First-principles data

Within r²SCAN+SOC, VTa₂TiC₂ in Pm, monoclinic is found to have an electronic density of states near the Fermi level (within about 0.2 eV) of 0.386 states/eV per atom.
AlFeMn₂ in P4/mmm, tetragonal (fixed Mn₂FeGa cell) was studied in AM05, where its electronic density of states near the Fermi level (within about 0.2 eV) equals 0.830 states/eV per atom, its avg. Fermi velocity v_F equals 2.511 10⁵ m/s, its spin polarization ratio near the Fermi energy equals 8.52 % and its maximum site-projected spin moment equals 1.838 μ_B.
AgPd₂Sr₂ in Immm, orthorhombic (under +2.25% shear between [010] and [100]) was studied in r²SCAN, where its electronic density of states near the Fermi level (within about 0.2 eV) equals 0.307 states/eV per atom, its strain energy per atom equals 1.347 meV per atom and its shear component of the stress tensor equals 0.786 GPa.
Within HSE06, WNb₃ in Fm3̄m, cubic is found to have an electronic density of states near the Fermi level (within about 0.2 eV) of 0.925 states/eV per atom and an avg. Fermi velocity v_F of 6.844 10⁵ m/s.
TaHf₃CN₃ in P4/mmm, tetragonal was studied in BEEF-vdW, where its electronic density of states near the Fermi level (within about 0.2 eV) equals 0.320 states/eV per atom.
Within r²SCAN, Au₂Mo₃V₃ in R32, rhombohedral (remark: doubtful) is found to have an electronic density of states near the Fermi level (within about 0.2 eV) of 0.870 states/eV per atom.
Within GGA-PBEsol, Y₅Ge in C2/m, monoclinic (remark: doubtful: the average over energy may be far from the value at the Fermi level itself, and can even change the other way) is found to have an electronic density of states near the Fermi level (within about 0.2 eV) of 1.343 states/eV per atom.
Nb₂As in I4/mmm, tetragonal was studied in LDA, where its electronic density of states near the Fermi level (within about 0.2 eV) equals 0.728 states/eV per atom.
L12 Fe₃Ge (ε_biax = +0.8% in the (001) plane) was studied in r²SCAN, where its electronic density of states near the Fermi level (within about 0.2 eV) equals 0.390 states/eV per atom, its avg. Fermi velocity v_F equals 5.328 10⁵ m/s, its spin polarization ratio near the Fermi energy equals 7.45 %, its maximum site-projected spin moment equals 2.759 μ_B, its strain energy per atom equals 0.823 meV per atom and its average in-plane stress (tensile positive) equals 1.371 GPa. Measurements on unstrained Fe3Ge (Pm-3m) find an ordered moment of 2.2 μB (for Fe, magnetization and Mossbauer spectroscopy).
molybdenum tetraboride (MoB₄) in P6₃/mmc, hexagonal was studied in HISS+SOC, where its electronic density of states near the Fermi level (within about 0.2 eV) equals 0.096 states/eV per atom.
Within r²SCAN, Au₂PtY in P4/mmm, tetragonal is found to have an electronic density of states near the Fermi level (within about 0.2 eV) of 0.609 states/eV per atom and an avg. Fermi velocity v_F of 5.202 10⁵ m/s.
Hf3MnO in Pm-3m was studied in AM05, where its electronic density of states near the Fermi level (within about 0.2 eV) equals 0.618 states/eV per atom, its spin polarization ratio near the Fermi energy equals -13.75 %, its modulus of rigidity (Hill average) equals 88.22 GPa, its Hill-averaged Young's modulus equals 222.7 GPa, its elastic stiffness coefficient c11 equals 293.0 GPa and its elastic stiffness coefficient c12 equals 87.71 GPa.
Within PBEsol+SOC, Mg3GaN3 in P4/mmm is found to have an electronic density of states near the Fermi level (within about 0.2 eV) of 0.285 states/eV per atom.
Within LDA, GaZr₄N₃ in Pm3̄m, cubic is found to have an electronic density of states near the Fermi level (within about 0.2 eV) of 0.351 states/eV per atom.
MgZr₂ScN in P4/mmm, tetragonal (+2.4% biaxial (001) strain at constant perpendicular cell length) was studied in HSE06, where its electronic density of states near the Fermi level (within about 0.2 eV) equals 0.384 states/eV per atom, its strain energy per atom equals 20.38 meV per atom and its average in-plane stress (tensile positive) equals 6.996 GPa.
Within HSE12s, NiIrW₂ in Pmm2, orthorhombic is found to have an electronic density of states near the Fermi level (within about 0.2 eV) of 0.489 states/eV per atom and an avg. Fermi velocity v_F of 5.508 10⁵ m/s.
TaAl5 in Cm was studied in GGA-PBEsol, where its electronic density of states near the Fermi level (within about 0.2 eV) equals 0.370 states/eV per atom, its intraband plasma frequency ω_p (isotropic average) equals 5.676 eV and its direction-averaged ρλ equals 11.99 10⁻¹⁶ Ω m².
La2Rh4CoNiB2 in I4/mmm was studied in v2-sregTM, where its electronic density of states near the Fermi level (within about 0.2 eV) equals 0.312 states/eV per atom, its spin polarization ratio near the Fermi energy equals -71.01 % and its maximum site-projected spin moment equals 0.837 μ_B.
Within r²SCAN, InCa₃N in Pm3̄m, cubic is found to have an electronic density of states near the Fermi level (within about 0.2 eV) of 0.601 states/eV per atom, an intraband plasma frequency ω_p (isotropic average) of 3.794 eV and a direction-averaged ρλ of 16.89 10⁻¹⁶ Ω m².
Heusler-type trimanganese silicide was studied in r²SCAN+rVV10, where its electronic density of states near the Fermi level (within about 0.2 eV) equals 0.451 states/eV per atom, its avg. Fermi velocity v_F equals 2.872 10⁵ m/s and its spin polarization ratio near the Fermi energy equals -86.14 %.
Within HSE06, Ti5MoSi2 in P-4m2 is found to have an electronic density of states near the Fermi level (within about 0.2 eV) of 0.991 states/eV per atom.
Within LDA+SOC, PbV₂ in I4/mmm, tetragonal is found to have an electronic density of states near the Fermi level (within about 0.2 eV) of 0.715 states/eV per atom and an avg. Fermi velocity v_F of 2.789 10⁵ m/s.
Within HSE06, SnAuSb₂ in Cmmm, orthorhombic (under 2 GPa) (remark: doubtful) is found to have an electronic density of states near the Fermi level (within about 0.2 eV) of 0.400 states/eV per atom.
Within PBEsol+SOC, NiCo₃GeSi₃ in R3, rhombohedral is found to have an electronic density of states near the Fermi level (within about 0.2 eV) of 0.396 states/eV per atom.